Simulation summary

Compound & Space group & Case & Functional & Remark & Result & experiment \\
\hline
Zn$_3$CdMg$_3$O$_7$ & #8 & neutral zinc-site vacancy (site 2 of 3), 28 atoms per supercell, pure elements as reference & vdW-DF2 & doubtful: it includes the strain energy of another functional's geometry & formation energy 6.1 eV & - \\
Al$_2$Ca$_3$Si$_2$ & #71 & - & DFT-PBEsol & - & DOS near E$_F$ (about ±0.2 eV) 0.294 states/eV per atom & - \\
Hf2Pd9Bi & P4/mmm & neutral Pd vacancy (site 3 of 4), 24-atom cell & DFT-PBEsol & - & DOS near E$_F$ (about ±0.4 eV) 0.340 states/eV per atom & - \\
HgCd$_2$Mg$_2$Te$_5$ (1 0 0) surface & #44 & film 6.9 angstroms in thickness & DFT-r2SCAN & - & calculated E$_g$ 2.1 eV & - \\
Zn$_7$MgS$_5$Se$_3$ & #156 & neutral zinc-site vacancy (site 3 of 7), 48 atoms per supercell, pure elements as reference & DFT (LDA) & doubtful: it includes the strain energy of another functional's geometry & formation energy 4.1 eV & - \\
L21 GaCo$_2$Fe & - & cobalt-site cadmium, substitution level 1/16 & PBEsol+DMFT & - & largest long-lived d-shell local moment in the paramagnetic state 2.582 μ_B; largest equal-time local magnetic moment of any d shell 2.784 μ_B & - \\
In$_5$Rh$_6$La & #65 & - & DFT-HSE06 & - & DOS near E$_F$ (about ±0.4 eV) 0.274 states/eV per atom & - \\
GeSi3 & Pmmn & (100) surface, 11.7 Å film, hydrogen-capped & DFT-HSE06 & - & calculated E$_g$ 1.6 eV & - \\
Cr3Si-type RhNb$_3$ & - & - & DFT (LDA) & - & volume per atom 16 Å³ per atom & volume = 16.73 Å³/atom (diffraction) \\
Al$_5$GaN$_6$ & #156 & neutral nitrogen-site vacancy (site 4 of 6), 48-atom supercell & DFT-r2SCAN & doubtful & M$_{tot}$ per cell 0.188 μ_B; maximum spin magnetic moment on a single atom 0.013 μ_B & - \\
GaIn$_2$TeSe$_2$ & #156 & - & PET-OMat-S+D3(BJ) (machine-learned potential) & - & formation enthalpy -0.4 eV per atom & - \\
SnMg$_4$Ge$_3$N$_8$ & #1 & - & DFT-HSE06 & - & calculated E$_g$ 3.6 eV & - \\
Ag6InAl & R-3 & (11-20) surface, 3.8 Å film & SOGGA & - & WF 4.3 eV & - \\
Nb$_5$Ta$_8$ & #2 & neutral niobium on the tantalum site (site 4 of 4), Ta-rich case, periodic cell with 26 atoms & MACE-MPA-0 (machine-learned potential) & - & formation energy 0.0 eV & - \\
GaMnLa$_3$S$_7$ & #173 & - & PBEsol+DMFT & not the ground state & largest long-lived d-shell local moment in the paramagnetic state 4.696 μ_B; largest equal-time local magnetic moment of any d shell 4.728 μ_B & - \\
ScCo6Ge4Si2 & P6/mmm & (10-11) surface, 3.7 Å film & PET-OMat-S (machine-learned potential) & - & γ$_{surf}$ 1.4 J m-2 & - \\
HgZnSSe & Pm & (010) surface, 6.0 Å film & DFT (LDA) & - & E$_{vac}$ − E$_{CBM}$ 4.5 eV & - \\
Mg2CuAs2O8 & P-1 & - & DFT-HSE06 & - & calculated E$_g$ 4.1 eV & - \\
fluorite-type Sn$_2$Pt & - & tin-site ruthenium, substitution level 1/16 & DFT-r2SCAN & - & a-axis length 6.432 Å; average of the 4 shortest interatomic distances from the doping site 2.814 Å; atomic volume change ΔΩ/Ω$_0$ -2.261 % & - \\
SrYZn2Ga2 & P-3m1 & - & DFT-PBEsol & - & calculated E$_g$ 0.0 eV & - \\
Y$_2$CaAs$_2$ (1 0 0) surface & #127 & film 11.6 angstroms in thickness & WC & doubtful: it includes the strain energy of another functional's geometry & γ$_{surf}$ 1.4 J m-2 & - \\
Ag2CrGaF8 & Cmmm & neutral F vacancy (next to 1 Ga), 24-atom cell & DFT-r2SCAN & - & M$_{tot}$ per cell 6.938 μ_B; maximum spin magnetic moment on a single atom 2.535 μ_B & - \\
MgHg3Zn2Te6 & P3m1 & - & DFT-r2SCAN & - & a-axis length 4.524 Å; cell parameter along the c axis 22.24 Å & - \\
Ga$_3$AlCu$_4$Zr$_4$ & #215 & - & MACE-MPA-0 (machine-learned potential) & - & volume per atom 18 Å³ per atom & - \\
Pb$_{11}$SnAu$_2$Ni$_6$ & #6 & - & DFT-r2SCAN & - & average distance from Sn to its 4 nearest neighbors 2.704 Å; average distance from Pb to its 4 nearest neighbors 2.814 Å & - \\
Au4Cu3In & C2/m & neutral Cu-on-Au antisite, 32-atom cell, from the pure elements & DFT-PBEsol & doubtful: it relaxed to a cell whose proportions differ from the given one's by over 8% & formation energy 0.2 eV & - \\
Sr$_2$TeBr$_2$ & #166 & two-dimensional (2D) nanosheet, 2-layer & optB88-vdW & - & E$_{vac}$ − E$_{CBM}$ 3.2 eV & - \\
NaCl-type cerium antimonide & - & - & optPBE-vdW & doubtful: it includes the strain energy of another functional's geometry & formation enthalpy -1.1 eV per atom & formation enthalpy = -253 kJ/mol (powder, 300 K, calorimetry) \\
Nb$_{13}$Ti$_3$ & #38 & titanium-site scandium (next to 12 Nb and 2 Ti), substitution level 1/6 & DFT-r2SCAN & - & substitution energy E$_{sub}$ 0.4 eV & - \\
Pd$_4$PtTa$_2$ (0 0 1) surface & #12 & film 12.6 angstroms in thickness & DFT (LDA) & - & WF 4.7 eV & - \\
Ga3AlN2P2 & R3m & (11-20) surface, 3.5 Å film & DFT-HSE06 & - & E$_{vac}$ − E$_{CBM}$ 3.0 eV & - \\
MnYSi & #62 & neutral manganese-site vacancy, 24 atoms per supercell, pure elements as reference & DFT-HSE06 & doubtful: it includes the strain energy of another functional's geometry & formation energy 1.1 eV & - \\